First-principles data

formula  symmetry  case  theory  remark  result  experimental value
W4SeS7  Cm  -3% (100) biaxial strain  r2SCAN+D3(BJ)  doubtful  electron band mass 0.45 m_e  -
B2 CsI  -  -  GGA-PBEsol  -  volume 45.7 Å^3/atom  volume 47.62 Å³/atom (diffraction)
BaMgOS  R3m  -  GGA-PBEsol  -  computed energy gap 2.52 eV  -
In2Ga3P3As2  Cm  -  PET-OMAD-S+D3(BJ) (machine-learned potential)  -  bulk modulus B 72 GPa  -
As3N5  Imm2  +1.2% (100) biaxial strain  r2SCAN+rVV10  -  electron band mass 0.26 m_e  -
Co2Ni2SiGe3  Pm  -  GGA-PBEsol  -  shortest Co nearest-neighbour distance 2.325 Å; first-shell Co bond distance (max.) 2.843 Å  -
Sn5Pb7Si4  P3m1  -  SCAN  -  near-Fermi-level density of states (DOS, window half-width ≈ 0.4 eV) 0.260 states/eV per atom  -
Al2PAs  R3m  -  r2SCAN+D3(BJ)  -  lowest zone-center optical phonon frequency (negative if imaginary) 94.82 1/cm  -
γ-TiCu  -  under an applied pressure of 12 GPa  r2SCAN meta-GGA  -  near-Fermi-level density of states (DOS, window half-width ≈ 0.2 eV) 0.536 states/eV per atom; avg. Fermi velocity vF 4.079 10⁵ m/s  -
HfZrSi2O8  C222  -  GGA-PBE  -  volume 11.6 Å^3/atom  -
cubic TaC  -  -  r2SCAN meta-GGA  -  ΔEf -0.74 eV/atom  formation enthalpy -35 kcal/mol (298 K)
GaAlSb2  P3m1  -1.5% (11-20) biaxial strain  PET-OMat-S (machine-learned potential)  -  lowest zone-center optical phonon frequency (negative if imaginary) 41.18 1/cm  -
L10 MnPt  -  -  GGA-PBEsol  not the ground state  bulk modulus B 176 GPa  -
Ga7P4As3  R3m  -  GGA-PBE  -  hole effective mass mh* harmonically averaged over directions 0.133 m_e  -
CaPbHf2O6  Pmm2  -  GGA-PBEsol  doubtful  hole effective mass mh* harmonically averaged over directions 2.101 m_e  -
Tl2TeI6  Fm-3m  -  DFT-LDA  -  volume 37.7 Å^3/atom  Tl2TeI6 (P21/c): volume 40.12 Å³/atom (diffraction)